Calculated properties

Ag3TeSe3F (No. 160) was studied in DFT-HSE06, where its volume equals 27.4 Å³/atom.
Within DFT-PBEsol, PbSbO2I (Cmcm) is found to have a volume of 21.3 Å³/atom.
Within DFT-r2SCAN, ordered Ta0.25Nb0.75Ni3 (No. 71) is found to have a volume of 12.0 Å³/atom.
ZrS2Br2 (No. 12) was studied in SevenNet-0+D3(BJ) (machine-learned potential), where its volume equals 25.3 Å³/atom.
Within r2SCAN+D3(BJ)-ATM, PtCuAl4 (No. 12) is found to have a volume of 16.3 Å³/atom.
VNiGa (No. 194) was studied in DFT-PBEsol, where its volume equals 12.3 Å³/atom.
Within DFT-r2SCAN, KNaBeGeCl6 (No. 146) is found to have a volume of 27.8 Å³/atom.
CaTl2PbBr6 (No. 146) was studied in SevenNet-0 (machine-learned potential), where its volume equals 38.2 Å³/atom.
Within SevenNet-0 (machine-learned potential), Cd4Al3GaAs4S4 (R3m) is found to have a volume of 24.5 Å³/atom.
Co2Ru4Ni6Cu3 (No. 12) was studied in DFT-PBEsol, where its volume equals 11.5 Å³/atom.
When NiAl (Pm-3m) is measured, the volume is 11.96 Å³/atom (diffraction). B2 NiAl (Pm-3m) was studied in HSE03, where its volume equals 11.8 Å³/atom.
Within DFT-HSE06, Pb4CdS5 (No. 71) is found to have a volume of 25.3 Å³/atom.
Within PET-OMat-S+D3(BJ) (machine-learned potential), ordered In1.5Ga0.5S3 (No. 1) is found to have a volume of 24.8 Å³/atom.
Within PET-OMat-S (machine-learned potential), SnGe2 (No. 74) is found to have a volume of 27.9 Å³/atom.
TiTa2Mo6 (No. 162) was studied in SevenNet-0 (machine-learned potential), where its volume equals 16.5 Å³/atom.
NiPt (P2/m) was studied in DFT-PBEsol, where its volume equals 12.9 Å³/atom.